First-principles data

At the GGA-PBEsol level, LuInAl2O6 (P-3m1) (remark: without LO-TO splitting) shows a top optical phonon of 791 cm-1.
At the GGA-PBEsol level, orthorhombic V5Pt (Cmmm) (remark: without LO-TO splitting) shows a top optical phonon of 296 cm-1.
At the HSE level, cubic MgNiAgIn (F-43m) (remark: without LO-TO splitting) shows a top optical phonon of 236 cm-1.
At the r²SCAN level, tetragonal zinc titanium nitride (ZnTiN2) (I-42d) (remark: doubtful: two programs disagree under PBEsol; without LO-TO splitting) shows a top optical phonon of 771 cm-1.
At the GGA-PBEsol level, orthorhombic Mg3MoP4 (Pmn21) (ε_[100] = +1%, uniaxial) (remark: without LO-TO splitting) shows a top optical phonon of 423 cm-1.
According to CHGNet 0.3.0 (machine-learned potential), Pb3SnSe4 (R-3m) (-3% biaxial strain in the (0001) plane, other dimensions held) (remark: without LO-TO splitting) has a top optical phonon of 114 cm-1.
At the r²SCAN level, tetragonal V4NbC4 (I4/m) (remark: without LO-TO splitting) shows a top optical phonon of 708 cm-1.
According to GGA-PBEsol, NbNi2Cu (I4/mmm) (remark: without LO-TO splitting) has a top optical phonon of 247 cm-1.
In the lab, CdS (F-43m) shows a highest zone-centre phonon of 246 cm⁻¹ (film, 4.1 nm, 100 K, in situ resonant Raman). At the MACE-MPA-0 (machine-learned potential) level, rock-salt CdS (Fm-3m) (+0.5% biaxial strain in the (110) plane) (remark: without LO-TO splitting) shows a top optical phonon of 124 cm-1.
According to r²SCAN, MgZnHg2S4 (Cm) (remark: without LO-TO splitting) has a top optical phonon of 342 cm-1.
At the PET-MAD-S 1.6 (machine-learned potential) level, ScPdZnSn (F-43m) (remark: without LO-TO splitting) shows a top optical phonon of 205 cm-1.
At the GGA-PBEsol level, hexagonal Zr2AgAuZn2 (P-6m2) (remark: without LO-TO splitting) shows a top optical phonon of 229 cm-1.
According to GGA-PBEsol, trigonal MgBe5S2Te4 (P3m1) (ε_[0001] = +1.5%, uniaxial) (remark: without LO-TO splitting) has a top optical phonon of 592 cm-1.
At the GGA-PBEsol level, rhombohedral lead hafnate (PbHfO3) (R3m) (P = 15 GPa) (remark: without LO-TO splitting) shows a top optical phonon of 686 cm-1.
According to GGA-PBEsol, monoclinic CuAgCdGeS2Te2 (C2) (cell parameters taken from CuAgCdSiS2Te2) (remark: without LO-TO splitting) has a top optical phonon of 326 cm-1.
According to HSE, rhombohedral NbZrCN (R3m) (cell parameters taken from VZrCN) (remark: without LO-TO splitting) has a top optical phonon of 728 cm-1.